Calculations on the (100) surface of rutile VO2 (space group P42/mnm) (9.1 Å film) with DFT (PBEsol) (remark: doubtful) yield a surface energy per unit area of 0.7 J/m².

With HSE06@PBE, we obtain for a (001) slab of B1 MgS (15.5 Å thick layer) a theoretical energy band gap of 3.9 eV.

With revPBE+D3(BJ), we obtain for ordered Na$_{2}$AuSb$_{0.5}$As$_{0.5}$ (space group Amm2) a volume per atom of 23 Å3/atom.

Calculations on a (110) slab of PtNiGeSi (space group P4mm) (9.5 Å thick layer) with revPBE yield an average DOS within approximately ±0.2 eV of the Fermi level of 0.260 states/eV per atom.

With HSE06 hybrid DFT, we obtain for Ta substituting for Ti in TiSnS3Se (space group P3m1) (1 in 4) (remark: doubtful) a net spin magnetization integrated over the cell of 0.500 μB and a max. atomic spin moment m$_{s}$ of 0.132 μB.

When GaAlO3 (alloy, R-3c) is measured, the band gap is 6.45 eV (film, XPS energy-loss onset). Calculations on a (100) slab of monoclinic GaAlO$_{3}$ (space group C2/m) (17.5 Å thick layer) with HSE06@PBE yield a theoretical minimum direct band gap of 5.020 eV.

In the lab, the (110) surface of ZnSe (F-43m) shows an ionisation energy of 6.82 eV ((110) face, photothreshold). With DFT (PBEsol), we obtain for a (110) slab of cubic ZnSe (6.0 Å thick layer) a VBM depth below vacuum of 5.7 eV.

Calculations on a (010) slab of TaMo (space group Cmmm) (13.8 Å thick layer) with DFT (PBEsol) yield an E$_{vac}$ − E$_{F}$ of 4.7 eV.

Calculations on a $\mathrm{S_{N}}$ center (site 2 of 4) in Si$_{2}$GeN$_{4}$ (space group P2$_{1}$/m) (1 out of 16) with TPSS (remark: doubtful) yield a net spin magnetization integrated over the cell of 1 μB.

With HSEsol, we obtain for an atomically thin sheet of ordered SnS$_{1.5}$Se$_{0.5}$ (space group Pm) (thickness of 3 layers) a theoretical energy band gap of 1.5 eV.

Calculations on PdPtSTe (space group Pmm2) with PET-MAD-S 1.6 (machine-learned potential) yield a G$_{Hill}$ of 12.28 GPa and a Young's modulus E in the Hill approximation of 35.28 GPa.

Calculations on a (100) slab of Ni$_{3}$Fe (space group Pmmn) (8.0 Å thick layer) with PET-OMat-S (machine-learned potential) yield a surface energy per unit area of 2.1 J/m².

Calculations on a (101) slab of RuNiSi$_{4}$ (space group P4/mmm) (12.7 Å thick layer) with PW91 (remark: doubtful: it includes the strain energy of another functional's geometry) yield a surface energy per unit area of 1.0 J/m².

With DFT-LDA, we obtain for an atomically thin sheet of SnO (space group Pmn2$_{1}$) (thickness of 3 layers) a directionally averaged hole effective mass (harmonic mean) of 2.038 m₀.

With DFT (PBE), we obtain for a neutral $\mathrm{v_{Si}}$ center in stishovite (SiO$_{2}$) (24-atom cell, Si-rich growth conditions) a formation energy E$_{f}$ of 13.4 eV.

With DFT (PBE), we obtain for ordered Hf$_{0.25}$Ti$_{0.75}$O$_{2}$ (space group Immm) a highest zone-center phonon frequency of the computed cell of 777.2 cm-1.

Calculations on Hf3W3Sb2 (space group R32) with TPSS yield an average DOS within approximately ±0.4 eV of the Fermi level of 0.553 states/eV per atom.

With vdW-DF2, we obtain for a $\mathrm{Sb_{Sn}}$ center in SnGe$_{2}$Te$_{3}$ (space group Cm) (1 out of 4) a theoretical max. energy gap near E$_{F}$ of 0.457 eV and a theoretical energy of the lowest unoccupied state relative to the highest occupied state of 0.000 eV.

Calculations on ordered Ba$_{0.25}$Sr$_{0.25}$Ca$_{0.5}$F$_{2}$ (space group P2/m) with DFT (PBE) yield a formation enthalpy of -4.2 eV/atom.

In the lab, In0.5Ga0.5N (alloy, wurtzite, P63mc) shows a band gap of 1.75 eV (film, 295 K, optical absorption). With HSE06@PBE, we obtain for InGaN2 (space group Pmc21) a theoretical max. energy gap near E$_{F}$ of 1.392 eV and a theoretical energy of the lowest unoccupied state relative to the highest occupied state of 1.392 eV.

With r2SCAN+rVV10, we obtain for CoAg$_{3}$ (space group Pm$\bar{3}$m) (remark: doubtful: it includes the strain energy of another functional's geometry) an enthalpy of mixing ΔH$_{mix}$ with respect to pure Fm$\bar{3}$m silver and Fm$\bar{3}$m cobalt of 277.0 meV/atom.

Calculations on a (010) slab of NbW$_{2}$Mo$_{3}$ (space group Cmm2) (6.8 Å thick layer) with r2SCAN meta-GGA (remark: doubtful: it includes the strain energy of another functional's geometry) yield a surface energy per unit area of 3.2 J/m².

In the lab, SnHfS3 (Pnma) shows a volume of 23.42 Å³/atom (diffraction). Calculations on SnHfS$_{3}$ (space group Pnma) with MACE-MPA-0 (machine-learned potential) yield a volume per atom of 25 Å3/atom.

With DFT (PBE), we obtain for InGaPAs (space group P3m1) (remark: doubtful: it includes the strain energy of another functional's geometry) a formation enthalpy of -0.3 eV/atom.